Simulation summary

Q: What does r²SCAN give for Ga3InTl4Se8 [P-42m, #111]?
A: The mean electron effective mass is 0.38 m_e.

Q: What does PBEsol give for ordered Cs0.25K0.75 [Fm-3m, #225]?
A: The density of states within about 0.4 eV of the Fermi level is 0.869 states/eV per atom and the energy of mixing from Cs and K in the Im-3m structure is 6.930 meV/atom.

Task: estimate the PET-MAD-S 1.6 (machine-learned potential) result for a (11-20)-oriented surface of Hg3S2Te [P3m1, #156] (8.8-Å-thick slab).
Answer: surface energy 0.14 J/m2

Q: What does PBE give for a (10-10)-oriented surface of alpha-Li3N (15.6-Å-thick slab)?
A: The ionization energy is 2.73 eV.

Q: What does SevenNet-0 (machine-learned potential) give for a (110)-oriented surface of L10 CuNi (3.5-Å-thick slab)?
A: The surface energy is 1.85 J/m2.

Task: estimate the PBEsol result for CoKO2 [Cmme, #67].
Answer: lattice constant a 5.304 Å, lattice constant b 5.306 Å and lattice constant c 7.888 Å

When bulk Ga0.2In0.8P (alloy, F-43m) is measured, the band gap is 1.54 eV (single crystal, 300 K, direct, absorption).
Task: estimate the HSE06@PBE result for the (100) surface of In4GaP5 [Imm2] (6.1 Å film).
Answer: theoretical band gap 1.14 eV

Task: estimate the PBE+D3(BJ) result for a two-dimensional (2D) nanosheet of InSbTe3 [R3m, #160] (1L) (remark: doubtful).
Answer: ionization energy 5.17 eV

Q: What does PBE+D3(BJ) give for GaBAl6N8 [F-43m, #216]?
A: The hole mass (harmonic mean over directions) is 0.654 m_e.

Q: What does PBEsol give for ordered Zn0.5Cd0.5O [P-4m2, #115]?
A: The bulk modulus is 123 GPa.

Task: estimate the EAM (force field) result for CuNi2Co2 [R-3m, #166].
Answer: elastic constant C44 60.54 GPa, Poisson's ratio (Hill average) 0.311, longitudinal speed of sound in a polycrystal 5.408 km/s, transverse speed of sound in a polycrystal 2.834 km/s and elastic Debye temperature 422.3 K

Measurements on InP (F-43m) find a volume of 25.27 Å³/atom (diffraction).
Task: estimate the PET-OMat-S (machine-learned potential) result for ZB InP.
Answer: volume 26.5 Å³/atom

Experiment gives In0.5Al0.5N (alloy, wurtzite, P63mc) an optical gap of 2.56 eV (film, sputtered on sapphire, degenerate n-type 10^20-10^21 cm-3, Burstein-Moss shifted).
Q: What does r²SCAN give for a Zn dopant on an In site (ZnIn) (site 2 of 3) in ordered In0.5Al0.5N [P3m1, #156] (dopant: Zn, 11.1%)?
A: The theoretical widest gap near the Fermi level is 0.973 eV and the theoretical gap between filled and empty levels is 0.000 eV.

Task: estimate the PBE+D3(BJ) result for Si substituting for Ga in In3GaSe3S [P3m1] (1 in 4) (remark: doubtful).
Answer: substitution energy 1.53 eV

Task: estimate the r²SCAN result for a (10-10) slab of Ga2Ca (approximately 8 Å thick, with In on the outermost Ga sites) (remark: doubtful).
Answer: density of states within about 0.2 eV of the Fermi level 0.428 states/eV per atom

Task: estimate the PBE result for N substituting for C (site 1 of 2) in TaC [P63mc] (1 in 16) (remark: doubtful).
Answer: substitution energy -1.47 eV

Task: estimate the PBE result for Hg2P3Cl [C2/c].
Answer: theoretical band gap 1.09 eV

Q: What does PBE give for a (100)-oriented surface of Ni5Pt [Cmmm, #65] (5.4-Å-thick slab)?
A: The mean distance to the nearest neighbour is 2.467 Å, the distance between the film's outermost nuclei is 3.679 Å and the shortest distance between two atoms is 2.428 Å.

Q: What does optB88-vdW give for a two-dimensional (2D) nanosheet of PtAsBr [P3m1, #156] (number of layers: 4) (remark: doubtful)?
A: The density of states within about 0.2 eV of the Fermi level is 0.186 states/eV per atom.

Q: What does PBE give for a (110)-oriented surface of ordered Hf0.5Ti0.5N [P4/mmm, #123] (6.6-Å-thick slab)?
A: The density of states within about 0.2 eV of the Fermi level is 0.413 states/eV per atom.

Task: estimate the r2SCAN+D3(BJ) result for a neutral vacancy on the Si sublattice (VSi) (site 1 of 3) in SiO2 [C2, #5] (Si-rich environment, 24 atoms per supercell) (remark: doubtful: it includes the strain energy of another functional's geometry).
Answer: formation energy 16.29 eV

Task: estimate the PBEsol result for neutral Hg on the Ge site (Hg_Ge) in HgV6Ge [Pm-3, #200] (32-atom host supercell) (remark: doubtful).
Answer: net spin moment of the cell 0.004 μB

Q: What does GFN1-xTB (tight binding) give for Si5Ge2Sn3 [R3m]?
A: The bulk modulus is 68 GPa.

Task: estimate the PBE result for ordered K0.5Na0.5I [R-3m, #166].
Answer: theoretical widest gap near the Fermi level 3.830 eV and theoretical gap between filled and empty levels 3.830 eV

Task: estimate the PET-MAD-S 1.6 (machine-learned potential) result for Cu4Zn [I4/m].
Answer: volume 11.9 Å³/atom

Q: What does r²SCAN give for neutral Zn on the Hg site (ZnHg) in ordered Hg0.5Zn0.5S [P3m1, #156] (36-atom host supercell)?
A: The mean outward shift of the defect site's first shell of neighbours is -0.184 Å and the largest shift of a host atom is 0.234 Å.

Q: What does PBEsol give for the (010) surface of AuAlS3 [Cc] (5.6 Å film)?
A: The electron affinity is 5.04 eV.

Task: estimate the r²SCAN result for TaMgN2 [P4/mmm, #123].
Answer: theoretical band gap 0.00 eV

Task: estimate the r²SCAN result for a Sb dopant on a Ge site (SbGe) (site 3 of 4) in Si2CGe [Cm, #8] (sublattice concentration 1/8) (remark: doubtful: it includes the strain energy of another functional's geometry).
Answer: substitution energy 1.88 eV

Task: estimate the PBEsol result for ordered Cs0.75K0.25F [Pm-3m, #221] (remark: doubtful: the cell and its end members may not have kept one structure).
Answer: energy of mixing from CsF and KF in the Fm-3m structure 32.75 meV/atom

Q: What does PBE+D3(BJ) give for a two-dimensional (2D) nanosheet of SnTiS4 [C2/m, #12] (number of layers: 2)?
A: The mean distance to the nearest neighbour is 2.464 Å, the height between the outermost atoms is 8.633 Å and the mean spacing of the layers is 5.693 Å.

Task: estimate the PBEsol result for a neutral As interstitial (As_i) in GaIn6P2As5 [Cm, #8] (42-atom host supercell) (remark: doubtful).
Answer: net spin moment of the cell 0.334 μB and largest spin moment on one atom 0.087 μB